Compound, Space group, Case, Method, Remark, Result, experimental value
MgCN2, R-3m, -, GW (G0W0 from r2SCAN), -, computed VBM–CBM gap 6.4 eV, -
SnCoGe, F-43m, -, PET-OMAD-S (machine-learned potential), -, V/N 17 Å^3/atom, -
Mg2CdZnTe4, Pmm2, +3.38% [010]/[100] shear strain, r2SCAN+D3(BJ)-ATM, -, computed smallest direct gap 2.037 eV, -
TaNb3Se2, P4mm, +1.5% biaxial strain parallel to (001), r2SCAN+D3(BJ), -, unit cell dimension a 3.429 Å; lattice parameter c 9.717 Å; density ρ 8.974 g/cm³; average nearest-neighbour interatomic distance 2.712 Å; shortest Se–neighbor distance in the first coordination shell 2.672 Å; longest Se bond length in the first coordination shell 2.791 Å, -
HfSnSe2Te2, Pm, -, HSE06+D3(BJ), -, formation energy per atom -0.7 eV/atom, -
HfMo2VC4, P4/mmm, -, DFT (PBEsol), without LO-TO splitting, top zone-centre optical mode 737 cm^-1, -
tin ditelluride, R-3m, -, rVV10, -, lowest zone-centre optic mode frequency (negative when imaginary) 60.26 cm^-1, -
TaNb3V4Al4, Pmm2, +0.5% biaxial strain parallel to (001), DFT (PBEsol), -, density of electronic states g(E) within roughly 0.4 eV on either side of the Fermi level 0.880 states/eV per atom; energy difference ΔE with respect to the unstrained lattice 0.724 meV per atom; mean in-plane normal stress in the tension-positive convention 1.435 GPa, -
ZrTi3Pd2, Amm2, -, EAM (force field), -, v_t (polycrystal) 1.968 km s⁻¹; Debye temperature (elastic) 253.7 K, -
Sr2FeAuO6, R-3, -, r2SCAN+SOC, not the ground state, computed VBM–CBM gap 0.0 eV, -
Ag2CuAl, Pmmm, -, TM, -, V/N 15 Å^3/atom, -
CdGa2SiO6, P-3m1, -, SevenNet-l3i5+D3(BJ) (machine-learned potential), -, lowest zone-centre optic mode frequency (negative when imaginary) 32.91 cm^-1, -
Li2AgPSe2S2, Fmm2, -, r2SCAN+D4, -, formation energy per atom -0.7 eV/atom, -
ZrNbSe4, P2/m, -, PBEsol+DMFT, -, long-time d-shell moment in the paramagnet (maximum over sites) 0.213 Bohr magnetons; largest instantaneous d-shell moment m_inst 1.706 Bohr magnetons; mass enhancement m*/m 1.113, -
Zr2PtNiGe2, P-4m2, -, r2SCAN meta-GGA, -, V/N 18 Å^3/atom, -
In3BP4, Amm2, -, GFN1-xTB (tight binding), -, lowest zone-centre optic mode frequency (negative when imaginary) -150.0 cm^-1, -
Cs2KCl3, P-3m1, -, PET-MAD-S 1.6 (machine-learned potential), -, arithmetic mean of the Voigt and Reuss shear moduli 7.75 GPa; Hill-averaged Young's modulus 19.90 GPa; c11 24.16 GPa; c12 8.37 GPa; c13 12.43 GPa; c33 23.67 GPa, -
Nb2TaTiSi2, Immm, -, HSE06 hybrid DFT, -, density of electronic states g(E) within roughly 0.4 eV on either side of the Fermi level 0.401 states/eV per atom, -
post-perovskite calcium stannate, -, -, HSE06 hybrid DFT, -, computed VBM–CBM gap 4.3 eV, CaSnO3 (Pnma): optical gap 4.44 eV (at an unstated temperature)
CoIn2Cu, P4/mmm, -, HSE12s, not the ground state; doubtful: it relaxed to a cell whose proportions differ from the given one's by over 8%, computed VBM–CBM gap 0.0 eV, -
CaPb2SnTe4, P2/m, -, DFT (PBEsol), -, formation energy per atom -0.7 eV/atom, -
α-arsenic telluride, C2/m, -3% strain applied along the [001] axis, r2SCAN+D3(BJ), -, lowest zone-centre optic mode frequency (negative when imaginary) 42.21 cm^-1, -
LuTa2Ge2, I4/mmm, -, r2SCAN meta-GGA, -, density of electronic states g(E) within roughly 0.2 eV on either side of the Fermi level 0.257 states/eV per atom; directionally averaged bare plasma frequency 4.231 eV; in-plane Drude plasma frequency 4.885 eV; ω_p ∥ c 2.446 eV; mean ρ_0 × λ over crystal directions 19.88 10⁻¹⁶ Ω m²; basal-plane ρλ 15.86 10⁻¹⁶ Ω m², -
γ-iron disilicide, -, +1.2% biaxial strain parallel to (001), WC, -, density of electronic states g(E) within roughly 0.2 eV on either side of the Fermi level 0.876 states/eV per atom; average Fermi velocity 4.036 10⁵ m/s; energy difference ΔE with respect to the unstrained lattice 1.020 meV per atom; mean in-plane normal stress in the tension-positive convention 1.406 GPa, -
Ba2CrO4, I4/mmm, -, DFT (PBEsol), -, lowest zone-centre optic mode frequency (negative when imaginary) 102.3 cm^-1, -
MgAg2GeS4, P-42m, -, DFT (PBEsol), -, bulk modulus B_0 65 GPa, -
Mg2V2I3Br5, Cm, -, HLE17, not the ground state, magnetic moment per atom 0.5 Bohr magnetons per atom, -
HfTaN, Cmmm, -, optB86b-vdW, doubtful: it includes the strain energy of another functional's geometry, formation energy per atom -1.1 eV/atom, -
Ti2InS, R3m, -, SevenNet-l3i5 (machine-learned potential), -, arithmetic mean of the Voigt and Reuss shear moduli 31.32 GPa; Hill-averaged Young's modulus 83.54 GPa; c11 123.2 GPa; c12 58.11 GPa; c13 62.60 GPa; c33 142.2 GPa, -
Au3Li, P4/mmm, -, DFT (PBEsol), doubtful, average Fermi velocity 10.04 10⁵ m/s, -
Sc6Sn2C, P-3m1, -, HSE06 hybrid DFT, -, computed VBM–CBM gap 0.0 eV, -
Mg3AgGa2Al3, P-62m, -, vdW-DF3-opt1, -, V/N 18 Å^3/atom, -